Calculated properties

Formula & System & Theory & Net magnetic moment [μB/atom] & observed \\
\hline
fct FePt & shear strain of +4.5% between the [110] and [001] directions & r²SCAN & 1.77 & unstrained FePt (P4/mmm): net moment = 1.7 μB/atom \\